Computed values

Calculations on MoW4 in No. 166 with LDA yield a density of states N(E) averaged over approximately EF ± 0.2 eV of 0.497 states/eV per atom.
With SevenNet-l3i5 (machine-learned potential), we obtain for SnGeSeTe in Amm2 (remark: without LO-TO splitting) a highest-frequency Γ mode without LO–TO splitting of 157 cm-1.
With r2SCAN, we obtain for cubic BH4K in No. 216 (under uniaxial strain of +2% in the [110] direction) a calculated bandgap energy of 6.53 eV.
Calculations on YFe3 in R-3m (+2% biaxial strain in the (0001) plane) with PBEsol yield a density of states N(E) averaged over approximately EF ± 0.4 eV of 1.040 states/eV per atom, a spin polarisation near the Fermi level of -11.63 %, a maximum spin magnetic moment on a single atom of 1.994 Bohr magnetons, a strain-induced change in total energy of 7.664 meV per atom and a mean in-plane normal stress in the tension-positive convention of 4.105 GPa. Experimentally, unstrained YFe3 (R-3m) has an ordered moment of 1.77 μB (polycrystal, for Fe, 2 K, mean over Fe sites).
With r2SCAN, we obtain for AlLaO6PbTi in No. 131 ((001) in-plane biaxial strain of -2%) a calculated bandgap energy of 2.42 eV.
Calculations on OZn (under uniaxial strain of +1% in the [11-20] direction) with Tersoff (force field) yield a strain-induced change in total energy of 0.351 meV per atom and a uniaxial stress σ (positive in tension) of 0.742 GPa.
With PBE, we obtain for hexagonal close-packed Al an atomic volume of 16.6 Å^3/atom. As measured, Al (Fm-3m) has a volume of 16.60 Å³/atom (diffraction).
With PBE, we obtain for ScNbO4 in P-4m2 (at 4 GPa) a harmonic mean of the directional hole effective masses of 1.327 m_e.
With PBE+D3(BJ), we obtain for F2I2KY in No. 160 (remark: without LO-TO splitting) a highest-frequency Γ mode without LO–TO splitting of 500 cm-1.
Calculations on rock-salt CdTe with r2SCAN yield an atomic volume of 27.9 Å^3/atom. In experiments on CdTe (F-43m), the volume is 34.01 Å³/atom (diffraction).
With PBE, we obtain for AlNi4Y in No. 187 ((10-10) in-plane biaxial strain of +2%) a density of states N(E) averaged over approximately EF ± 0.2 eV of 0.731 states/eV per atom, a strain-induced change in total energy of 8.157 meV per atom and a mean in-plane normal stress in the tension-positive convention of 4.479 GPa.
Calculations on CdO6Zn5 in No. 8 with PBE yield an average of the 4 shortest interatomic distances from the Cd site of 2.185 angstrom.
Calculations on Ba3HfTi2O9 in Amm2 with PBE yield an atomic volume of 13.7 Å^3/atom.
With LAK, we obtain for HfO8Ti3 in No. 8 (remark: doubtful) a harmonic mean of the directional hole effective masses of 4.427 m_e.
Calculations on Cl3Mn3N in No. 221 with PET-OMat-S (machine-learned potential) yield a polycrystalline shear modulus in the Voigt-Reuss-Hill approximation of 28.18 GPa, a Young's modulus (Voigt–Reuss–Hill average) of 72.81 GPa, a C11 of 99.06 GPa, a C12 of 37.91 GPa and a C44 of 26.69 GPa.
With r²SCAN+D3(BJ), we obtain for ScB6N7 in Fmm2 a volumetric mass density of 2.663 g cm⁻³, a mean NN distance of 1.474 angstrom, a lattice parameter along the a axis of 6.127 angstrom, a b of 18.95 angstrom, a length of lattice vector c of 4.465 angstrom and an average of the 3 shortest interatomic distances from the Sc site of 1.956 angstrom.
With r2SCAN, we obtain for SbFeO2F2 in C2/c (at 8 GPa) a longest Sb bond length in the first coordination shell of 2.152 angstrom and a volume strain εV of -9.116 %.
Calculations on As3AuMg4 in No. 187 with PET-OMAD-S (machine-learned potential) yield a lowest optical phonon frequency at Γ (imaginary shown as negative) of -66.39 cm-1.
Calculations on cubic Ag2O in Pn-3m (-0.8% biaxial strain in the (001) plane) with PBEsol yield a strain-induced change in total energy of -0.048 meV per atom and a mean in-plane normal stress in the tension-positive convention of 0.009 GPa.
Calculations on Ni2Pd2Pt3 in No. 160 with PBE yield a volumetric mass density of 15.07 g cm⁻³, a mean NN distance of 2.648 angstrom, a lattice parameter along the a axis of 2.750 angstrom, a length of lattice vector c of 46.22 angstrom and an average of the 12 shortest interatomic distances from the Pt site of 2.781 angstrom.
With PBE0@PBE, we obtain for BeS4Zn3 in No. 156 ((11-20) biaxial strain, ε∥ = +2%, ε⊥ = 0) a calculated min. direct gap of 4.258 eV.
With PBE, we obtain for K2O6TaV in No. 123 (using the K2TaNbO6 cell parameters) a mean NN distance of 2.145 angstrom and an average of the 6 shortest interatomic distances from the V site of 1.990 angstrom.
Calculations on Al3Sn in No. 139 with PET-OMat-S (machine-learned potential) (remark: without LO-TO splitting) yield a highest-frequency Γ mode without LO–TO splitting of 223 cm-1.
Calculations on Pb2SeTe in No. 99 (under uniaxial strain of -0.5% in the [001] direction) with MACE-MPA-0 (machine-learned potential) yield a lowest optical phonon frequency at Γ (imaginary shown as negative) of -40.80 cm-1.